Calculated properties

We ran r²SCAN+D3(BJ) on Sn4HfS4Se6 (No. 156) and found that its cell volume per atom is 24.8 Å³ per atom. We ran PBEsol on In2PSb (P3m1) and found that its cell volume per atom is 29.8 Å³ per atom. When Ca2HgF6 (Immm) (+1.2% biaxial strain in the (001) plane) is calculated with r2SCAN, the cell volume per atom is 13.9 Å³ per atom. We ran PBEsol on wurtzite gallium(III) arsenide and found that its cell volume per atom is 22.7 Å³ per atom. In experiments on GaAs (F-43m), the volume is 22.59 Å³/atom (diffraction). We ran PBEsol on Ag2GeS3 (Imm2) (remark: doubtful: it relaxed to a cell whose proportions differ from the given one's by over 8%) and found that its cell volume per atom is 21.6 Å³ per atom. As measured, Ag2GeS3 (Cmc21) has a volume of 22.06 Å³/atom (diffraction). We ran LDA on CaGaSiN (P4/nmm) and found that its cell volume per atom is 16.1 Å³ per atom. We ran r2SCAN on Y6AlGaSe4 (No. 12) (biaxial ε∥ = +1%, (001) plane) and found that its cell volume per atom is 25.2 Å³ per atom. We ran MACE-MPA-0 (machine-learned potential) on CdMgZnSSe2 (Cc) and found that its cell volume per atom is 25.6 Å³ per atom. We ran HSE06 on Cs3SO4Br (No. 215) and found that its cell volume per atom is 31.4 Å³ per atom. When Ca3SeC3 (P-6m2) is calculated with PET-MAD-S 1.6+D3(BJ) (machine-learned potential), the cell volume per atom is 18.7 Å³ per atom. When InAl2AsSb2 (P3m1) is calculated with MACE-MPA-0 (machine-learned potential), the cell volume per atom is 29.6 Å³ per atom. We ran HSEsol on YHfIr2 (No. 123) and found that its cell volume per atom is 18.2 Å³ per atom.